{"formula": "Sn5V6La", "sg": "R-3m", "xc": "DFT (PBE)", "cell length a [Å]": 5.605, "lattice constant c [Å]": 50.17}
{"formula": "HgRb2F4", "sg": "I4/mmm", "case": "at 2 gigapascals", "xc": "DFT (PBEsol)", "volume per atom [Å³/atom]": 20}
{"formula": "Ni2PtGeSi2", "sg": "Pm", "xc": "PET-OMat-S (machine-learned potential)", "remark": "without LO-TO splitting", "highest optical phonon frequency at Γ [1/cm]": 385}
{"formula": "Pt3S2Se4", "sg": "C2/m", "case": "-0.8% axial strain in the [010] direction", "xc": "rev-vdW-DF2", "maximum first-shell bond length around sulfur [Å]": 2.421, "mean transverse normal strain [%]": 0.406}
{"formula": "ReW3", "sg": "P2/m", "xc": "PET-MAD-S 1.6 (machine-learned potential)", "bulk modulus B0 [GPa]": 243}
{"formula": "PtCo3Rh", "sg": "R3m", "case": "-0.8% (0001) biaxial strain", "xc": "DFT (PBEsol)", "N(E) within ~0.2 eV of EF [states/eV per atom]": 1.270, "near-EF spin polarization [%]": -30.57, "maximum local spin moment [Bohr magnetons]": 1.747, "strain energy [meV atom⁻¹]": 2.891, "average in-plane stress (σxx + σyy)/2 (tensile > 0) [GPa]": -4.575}
{"formula": "WSe2", "case": "two-dimensional crystal", "xc": "hybrid DFT (HSE06)", "conduction band minimum below the vacuum level [eV]": 3.5}
{"formula": "NbTaCu2O6", "sg": "R-3", "xc": "MACE-MPA-0 (machine-learned potential)", "remark": "without LO-TO splitting", "highest optical phonon frequency at Γ [1/cm]": 771}
{"formula": "Al4Mn", "sg": "Im-3m", "case": "with the lattice vectors of MnGa4", "xc": "DFT (PBEsol)", "N(E) within ~0.4 eV of EF [states/eV per atom]": 0.473, "maximum local spin moment [Bohr magnetons]": 0.778}
{"formula": "CaCu5-type Co5La", "sg": "P6/mmm", "experimental value": "ordered moment 1.6 μB (for Co, 293 K, time-of-flight neutron powder diffraction)", "xc": "SCAN", "N(E) within ~0.2 eV of EF [states/eV per atom]": 1.232, "near-EF spin polarization [%]": -77.05, "maximum local spin moment [Bohr magnetons]": 1.692}
{"formula": "CdZn3Te4", "sg": "P-43m", "xc": "SevenNet-l3i5 (machine-learned potential)", "volume per atom [Å³/atom]": 31}
{"formula": "Mo4SSeTe6", "sg": "Pm", "case": "+1.5% [010] uniaxial strain, lateral dimensions fixed", "xc": "rev-vdW-DF2", "effective mass of electrons [m₀]": 0.61}
{"formula": "K2Au2I3Br3", "sg": "Fmm2", "xc": "DFT (PBE)", "ρ_calc [g/cm³]": 4.511, "mean distance to the closest neighbouring atom [Å]": 2.770, "cell length a [Å]": 11.63, "unit cell dimension b [Å]": 11.78, "lattice constant c [Å]": 11.73, "average first-shell bond length around the Br site [Å]": 2.495}
{"formula": "Al2NP", "sg": "R3m", "case": "ε_biax = +1.5% in the (0001) plane, all other strains zero", "xc": "revPBE", "remark": "without LO-TO splitting", "highest optical phonon frequency at Γ [1/cm]": 614}
{"formula": "ScFeLa2O6", "sg": "R-3", "case": "+3% axial strain in the [0001] direction", "xc": "PET-OMat-S (machine-learned potential)", "volume per atom [Å³/atom]": 13}
{"formula": "RuCo2Ni2Si10", "sg": "R-3m", "case": "-1% biaxial strain in the (0001) plane", "xc": "DFT (PBE)", "N(E) within ~0.4 eV of EF [states/eV per atom]": 0.262, "strain energy [meV atom⁻¹]": 2.870, "average in-plane stress (σxx + σyy)/2 (tensile > 0) [GPa]": -3.512}
{"formula": "Ag2MgSiTe4", "sg": "Ama2", "xc": "SevenNet-0 (machine-learned potential)", "remark": "doubtful: it relaxed to a cell whose proportions differ from the given one's by over 8%", "volume per atom [Å³/atom]": 33}
{"formula": "Al4CdO7", "sg": "C2/c", "case": "+2.4% axial strain in the [100] direction", "xc": "DFT (r2SCAN)", "strain energy [meV atom⁻¹]": 2.732, "stress along the uniaxial loading direction (positive for tension) [GPa]": 3.131}
{"formula": "In3AlO6", "sg": "R32", "case": "R3 order with 38% unlike pairs", "xc": "DFT (PBEsol)", "computed energy band gap [eV]": 1.7}
{"formula": "NbTaK6Se16", "sg": "C2", "case": "-2% (001) biaxial strain", "xc": "HSE06@PBE", "computed energy band gap [eV]": 1.6}
{"formula": "CuLuSrS3", "sg": "Cmcm", "xc": "BLYP", "formation enthalpy [eV atom⁻¹]": -1.8}
{"formula": "CdO", "sg": "P42/mnm", "experimental value": "CdO (Fm-3m): volume 12.94 Å³/atom (diffraction)", "xc": "vdW-DF", "volume per atom [Å³/atom]": 18}
{"formula": "SnSi4Ge5", "sg": "I-4m2", "case": "+1% axial strain in the [110] direction", "xc": "PET-MAD-S 1.6 (machine-learned potential)", "volume per atom [Å³/atom]": 23}
{"formula": "Ti3TaSe8", "sg": "P-3m1", "xc": "DFT (LDA)", "formation enthalpy [eV atom⁻¹]": -1.1}